First-principles data

hybrid DFT (HSE06) predicts that NaSc2BiO6 (R3) (at 8 GPa) has a computed lowest direct band-gap energy E$_{dir}$ of 3.750 eV.
hybrid DFT (HSE06) predicts that LaAuSeTe (R-3m) (remark: doubtful) has a computed lowest direct band-gap energy E$_{dir}$ of 0.376 eV.
hybrid DFT (HSE06) gives LaScS$_{3}$ (No. 63) (keeping the LaYS$_{3}$ lattice) a computed lowest direct band-gap energy E$_{dir}$ of 1.990 eV.
DFT (r2SCAN) predicts that InGaB$_{3}$N$_{5}$ (No. 8) has a computed lowest direct band-gap energy E$_{dir}$ of 2.684 eV.
hybrid DFT (HSE06) predicts that MgTe (F-43m) (+6.75% shear strain between [001] and [110]) has a computed lowest direct band-gap energy E$_{dir}$ of 3.011 eV. Measurements on unstrained MgTe (F-43m) find a band gap of 3.67 eV (2 K).
hybrid DFT (HSE06) predicts that KBaSrO$_{6}$I (No. 146) has a computed lowest direct band-gap energy E$_{dir}$ of 4.024 eV.
GW (G₀W₀@PBEsol) gives BAs (No. 166) (keeping the BP lattice) a computed lowest direct band-gap energy E$_{dir}$ of 3.113 eV. When unstrained BAs (zinc blende, F-43m) is measured, the smallest direct gap is 4.12 eV (300 K, spectroscopic ellipsometry).
HISS predicts that AlTaO$_{4}$ (No. 65) has a computed lowest direct band-gap energy E$_{dir}$ of 4.412 eV.
DD-r2SCANH+SOC predicts that MgAl2GeO6 (R3) has a computed lowest direct band-gap energy E$_{dir}$ of 8.286 eV.
r2SCAN0 predicts that chalcopyrite CuInSe2 (I-42d) (+0.8% biaxial strain in the (110) plane) has a computed lowest direct band-gap energy E$_{dir}$ of 1.713 eV. Experimentally, unstrained CuInSe2 (chalcopyrite, I-42d) has a band gap of 0.98 eV.
DFT (r2SCAN) gives cubic Na$_{3}$Sb ((001) in-plane biaxial strain of +0.75%) a computed lowest direct band-gap energy E$_{dir}$ of 1.181 eV. As measured, unstrained Na3Sb (α, P63/mmc) has a band gap of 1.1 eV.
hybrid DFT (HSE06) predicts that BaV$_{2}$PdO$_{8}$ (No. 147) ((11$\bar{2}$0) in-plane biaxial strain of -2%) has a computed lowest direct band-gap energy E$_{dir}$ of 3.426 eV.